First-principles data

| compound | space group | case | method | remark | result | lab value |
|---|---|---|---|---|---|---|
| PdAlIrSiTe2 | P21/c, #14 | - | r2SCAN+rVV10 | - | net magnetization 0.00 μB per atom | - |
| (C3AsN3F8)3(C3AsN3IF7) | P1, #1 | (010) facet | r2SCAN+rVV10 | - | surface formation energy 0.11 J/m² | - |
| Sc3Si2 | P4/mbm | - | r²SCAN | - | V/N 19.4 Å³/atom | - |
| (10-10) Mg3Pt3Au2B surface | P-62m, #189 | - | r²SCAN | - | surface formation energy 1.24 J/m² | - |
| Y2Re3Ir | R-3m, #166 | - | r²SCAN | - | V/N 18.4 Å³/atom | - |
| Rh2CuGa4 | R3m, #160 | - | r²SCAN | - | heat of formation -0.47 eV atom⁻¹ | - |
| BeAl2O4 | Fd-3m | - | HSE | - | calculated Eg^dir 8.64 eV | BeAl2O4 (Pnma): band gap 9.0 eV (single crystal, 300 K, estimate from VUV reflection and luminescence excitation spectra) |
| In4Se5S | Imm2, #44 | interstitial copper atom (Cu_i) | r2SCAN+rVV10 | may include the filling of a band | single-atom copper binding energy in the host 0.28 eV | - |